Calculated properties

At the AM05 level, cubic BTO shows an isotropic shear modulus of 114 GPa, a tensile modulus (isotropic) of 281 GPa, a ν (polycrystalline) of 0.231, an elastic stiffness constant C11 of 308 GPa, an elastic stiffness constant C12 of 108 GPa and an elastic stiffness constant C13 of 108 GPa. Experimentally, it has a Young's modulus of 120 GPa (cubic, ceramic, above Tc), a C11 of 214 GPa (cubic) and a C12 of 140 GPa (cubic). Experimentally, BaTiO3 (P4mm) has a shear modulus of 38 GPa (ceramic, 298 K, about 99% dense, ultrasonic) and a Poisson's ratio of 0.34 (ceramic, 298 K, about 99% dense, ultrasonic).

According to BLYP, antifluorite diberyllium boride has an isotropic shear modulus of 114 GPa, a tensile modulus (isotropic) of 270 GPa, a ν (polycrystalline) of 0.183, an elastic stiffness constant C11 of 257 GPa, an elastic stiffness constant C12 of 84.4 GPa and an elastic stiffness constant C13 of 84.4 GPa. Experiment gives it a shear modulus of 130 GPa (ceramic, contains BeO and BeB2 impurities, some porosity).

At the rev-vdW-DF2 level, rutile ZnF2 (space group P42/mnm) shows an isotropic shear modulus of 34.5 GPa, a tensile modulus (isotropic) of 93.4 GPa, a ν (polycrystalline) of 0.352, an elastic stiffness constant C11 of 120 GPa, an elastic stiffness constant C12 of 93.2 GPa and an elastic stiffness constant C13 of 87.6 GPa. Experiment gives ZnF2 (P42/mnm) a shear modulus of 39.37 GPa (rutile, 296 K, Hill average from single-crystal elastic constants, ultrasonic pulse), a Poisson's ratio of 0.334 (rutile, 296 K, Hill average from single-crystal elastic constants, ultrasonic pulse), a C11 of 125.5 GPa, a C12 of 91.8 GPa and a C13 of 83 GPa.

At the r2SCAN+D3 level, GdAlO3 perovskite (space group Pnma) shows an isotropic shear modulus of 126 GPa, a tensile modulus (isotropic) of 315 GPa, a ν (polycrystalline) of 0.248, an elastic stiffness constant C11 of 314 GPa, an elastic stiffness constant C12 of 125 GPa and an elastic stiffness constant C13 of 125 GPa. Measurements on it find a shear modulus of 120 GPa (perovskite, isotropic aggregate).

According to BLYP, calcium hexaboride (CaB6) (space group Pm-3m, cubic) has an isotropic shear modulus of 84.5 GPa, a tensile modulus (isotropic) of 212 GPa, a ν (polycrystalline) of 0.255, an elastic stiffness constant C11 of 418 GPa, an elastic stiffness constant C12 of 7.4 GPa and an elastic stiffness constant C13 of 7.4 GPa. Experiment gives it a Young's modulus of 451.11 GPa (293 K).

At the LDA level, BiMn2O5 (space group Pbam) shows an isotropic shear modulus of 80.3 GPa, a tensile modulus (isotropic) of 209 GPa, a ν (polycrystalline) of 0.303, an elastic stiffness constant C11 of 209 GPa, an elastic stiffness constant C12 of 126 GPa and an elastic stiffness constant C13 of 122 GPa.

According to AM05, chalcopyrite copper indium telluride has an isotropic shear modulus of 21.3 GPa, a tensile modulus (isotropic) of 55.7 GPa, a ν (polycrystalline) of 0.306, an elastic stiffness constant C11 of 65.8 GPa, an elastic stiffness constant C12 of 39.4 GPa and an elastic stiffness constant C13 of 38.7 GPa. When CuInTe2 (I-42d) is measured, the Young's modulus is 64 GPa (chalcopyrite, ultrasound) and the Poisson's ratio is 0.313.

At the PBE0 level, rock-salt lead(II) telluride shows an isotropic shear modulus of 26.9 GPa, a tensile modulus (isotropic) of 66.6 GPa, a ν (polycrystalline) of 0.240, an elastic stiffness constant C11 of 116 GPa, an elastic stiffness constant C12 of 5.7 GPa and an elastic stiffness constant C13 of 5.7 GPa. Experimentally, it has a shear modulus of 21.1 GPa (300 K, ultrasonic pulse-echo), a Young's modulus of 56 GPa (cubic, polycrystal, 293 K), a Poisson's ratio of 0.28 (rock salt, ultrasonic sound velocity), a C11 of 107.2 GPa (302 K, ultrasonic pulse-echo) and a C12 of 8 GPa (cubic).

At the revPBE level, uvarovite (Ca3Cr2Si3O12) shows an isotropic shear modulus of 81.5 GPa, a tensile modulus (isotropic) of 203 GPa, a ν (polycrystalline) of 0.246, an elastic stiffness constant C11 of 258 GPa, an elastic stiffness constant C12 of 71.1 GPa and an elastic stiffness constant C13 of 71.1 GPa. In the lab, it shows a shear modulus of 92 GPa (uvarovite, garnet, single crystal, 298 K), a C11 of 304 GPa (uvarovite, garnet, single crystal, 298 K) and a C12 of 91 GPa (uvarovite, garnet, single crystal, 298 K).

According to r2SCAN+D3, chalcopyrite ZnGeAs2 (space group I-42d) has an isotropic shear modulus of 44.8 GPa, a tensile modulus (isotropic) of 112 GPa, a ν (polycrystalline) of 0.245, an elastic stiffness constant C11 of 114 GPa, an elastic stiffness constant C12 of 51.8 GPa and an elastic stiffness constant C13 of 52.9 GPa.

At the PBEsol level, C15 HfV2 (space group Fd-3m) shows an isotropic shear modulus of 3.24 GPa, a tensile modulus (isotropic) of 9.65 GPa, a ν (polycrystalline) of 0.490, an elastic stiffness constant C11 of 163 GPa, an elastic stiffness constant C12 of 152 GPa and an elastic stiffness constant C13 of 152 GPa. In experiments on it, the Poisson's ratio is 0.37 (300 K, ultrasonic), the C11 is 128 GPa (Laves C15, 200 K) and the C12 is 102 GPa (Laves C15, 200 K).

According to LDA, GdPdBi (space group F-43m) has an isotropic shear modulus of 42.8 GPa, a tensile modulus (isotropic) of 111 GPa, a ν (polycrystalline) of 0.303, an elastic stiffness constant C11 of 153 GPa, an elastic stiffness constant C12 of 65.0 GPa and an elastic stiffness constant C13 of 65.0 GPa. Experimentally, it has a Young's modulus of 102 GPa (half-Heusler, polycrystal, PEM).